Calculated properties

DFT (PBEsol) run on Ge3Si in P3m1, +5.4% shear strain between [1-100] and [0001] finished: mean distance to the nearest neighbour = 2.415 Å, shortest distance from Ge to its first shell of neighbours = 2.405 Å, longest distance from Ge to its first shell of neighbours = 2.471 Å
DFT (PBE) run on HfVN2 in P4/mmm, -3.6% uniaxial strain along [100], other dimensions held (remark: not the ground state) finished: mean distance to the nearest neighbour = 2.154 Å, shortest distance from V to its first shell of neighbours = 2.154 Å, longest distance from V to its first shell of neighbours = 2.196 Å
rev-vdW-DF2 run on Ge4SSeTe2, sheet, +0.8% biaxial strain in its plane finished: mean distance to the nearest neighbour = 2.610 Å, height between the outermost atoms = 8.582 Å, shortest distance from Te to its first shell of neighbours = 2.764 Å, longest distance from Te to its first shell of neighbours = 2.824 Å
DFT (PBEsol) run on MgGeN2 in P3m1, +2% biaxial strain in the (0001) plane, other dimensions held finished: mean distance to the nearest neighbour = 1.894 Å, shortest distance from Ge to its first shell of neighbours = 1.768 Å, longest distance from Ge to its first shell of neighbours = 2.028 Å
DFT (PBEsol) run on InGa3As4 in P-4m2, on the lattice of InGa3P4 finished: mean distance to the nearest neighbour = 2.384 Å, mean distance from the As site to its 4 nearest neighbours = 2.404 Å
PBE+D3(BJ) run on Re2S3Se in P3m1, on the lattice of W2S3Se finished: mean distance to the nearest neighbour = 2.415 Å, mean distance from the Re site to its 6 nearest neighbours = 2.436 Å
DFT (PBE) run on Cd3Zn2O5 in R-3m, on the lattice of Mg3Zn2O5 finished: mean distance to the nearest neighbour = 2.110 Å, mean distance from the Cd site to its 6 nearest neighbours = 2.212 Å
DFT (PBE) run on HfTi2TaN4 in P3m1, +1.8% shear strain between [0001] and [1-100] finished: mean distance to the nearest neighbour = 2.160 Å, shortest distance from Hf to its first shell of neighbours = 2.197 Å, longest distance from Hf to its first shell of neighbours = 2.273 Å
DFT (PBE) run on Pt2NiCu3 in P-3m1, +2% biaxial strain in the (0001) plane, other dimensions held finished: mean distance to the nearest neighbour = 2.617 Å, shortest distance from Ni to its first shell of neighbours = 2.659 Å, longest distance from Ni to its first shell of neighbours = 2.745 Å
DFT (PBE) run on Ga4NAs3 in Cmmm, on the lattice of In4NAs3 finished: mean distance to the nearest neighbour = 2.422 Å, mean distance from the Ga site to its 6 nearest neighbours = 2.798 Å
DFT (PBEsol) run on MnNiSSe in Pmc2_1, +1% uniaxial strain along [100], other dimensions held finished: mean distance to the nearest neighbour = 2.213 Å, shortest distance from Se to its first shell of neighbours = 2.355 Å, longest distance from Se to its first shell of neighbours = 2.476 Å
r2SCAN meta-GGA run on FeCoPt2 in Cmmm, +1.5% shear strain between [001] and [010] finished: mean distance to the nearest neighbour = 2.648 Å, shortest distance from Fe to its first shell of neighbours = 2.653 Å, longest distance from Fe to its first shell of neighbours = 2.710 Å
DFT (PBEsol) run on AlTaN2O in C2/m, +2.4% biaxial strain in the (001) plane, other dimensions held finished: mean distance to the nearest neighbour = 1.941 Å, shortest distance from O to its first shell of neighbours = 1.996 Å, longest distance from O to its first shell of neighbours = 1.996 Å
DFT (PBE) run on C, sheet, +1.5% uniaxial strain along a shortest lattice vector finished: mean distance to the nearest neighbour = 1.423 Å, height between the outermost atoms = 0.000 Å, shortest distance from C to its first shell of neighbours = 1.423 Å, longest distance from C to its first shell of neighbours = 1.437 Å, transverse strain in the plane = -0.259 %
PBE+D3(BJ) run on ZrS2 in P63mc, on the lattice of SnS2 finished: mean distance to the nearest neighbour = 2.564 Å, mean distance from the Zr site to its 6 nearest neighbours = 2.564 Å
DFT (PBE) run on Ru5Pt in P-6m2, +1.5% biaxial strain in the (0001) plane, other dimensions held finished: mean distance to the nearest neighbour = 2.660 Å, shortest distance from Ru to its first shell of neighbours = 2.624 Å, longest distance from Ru to its first shell of neighbours = 2.798 Å
DFT (PBE) run on Fe3Ag3Ga2 in Pmmm, +3.38% shear strain between [010] and [001] finished: mean distance to the nearest neighbour = 2.647 Å, shortest distance from Ga to its first shell of neighbours = 2.578 Å, longest distance from Ga to its first shell of neighbours = 2.970 Å
DFT (PBEsol) run on NaCrSe2 in R-3m, +3% shear strain between [0001] and [1-100] finished: mean distance to the nearest neighbour = 2.612 Å, shortest distance from Na to its first shell of neighbours = 2.889 Å, longest distance from Na to its first shell of neighbours = 2.988 Å
r2SCAN meta-GGA run on Ga7PAs6 in R3, on the lattice of In7PAs6 finished: mean distance to the nearest neighbour = 2.607 Å, mean distance from the Ga site to its 4 nearest neighbours = 2.632 Å
r2SCAN meta-GGA run on Cd7ZnSe8 in P3m1, +2.4% shear strain between [11-20] and [0001] finished: mean distance to the nearest neighbour = 2.616 Å, shortest distance from Zn to its first shell of neighbours = 2.457 Å, longest distance from Zn to its first shell of neighbours = 2.577 Å
r2SCAN meta-GGA run on A15 Nb3Ge, +2% biaxial strain in the (110) plane, other dimensions held finished: mean distance to the nearest neighbour = 2.656 Å, shortest distance from Nb to its first shell of neighbours = 2.553 Å, longest distance from Nb to its first shell of neighbours = 3.226 Å
DFT (PBE) run on PbZrO3 in Amm2 finished: mean distance to the nearest neighbour = 2.113 Å, lattice constant a = 4.165 Å, lattice constant b = 5.926 Å, lattice constant c = 6.080 Å, mean distance from the Zr site to its 4 nearest neighbours = 2.066 Å [experiment: a = 4.134, b = 5.89, c = 5.897 Å (diffraction, on the paper's own axes)]
DFT (PBEsol) run on ZrWHfC3 in P3m1, on the lattice of ZrWTaC3 finished: mean distance to the nearest neighbour = 2.218 Å, mean distance from the Hf site to its 6 nearest neighbours = 2.256 Å
PBE+D3(BJ) run on VReS2Te2 in P-6m2, +3% biaxial strain in the (0001) plane, other dimensions held finished: mean distance to the nearest neighbour = 2.554 Å, shortest distance from V to its first shell of neighbours = 2.397 Å, longest distance from V to its first shell of neighbours = 2.397 Å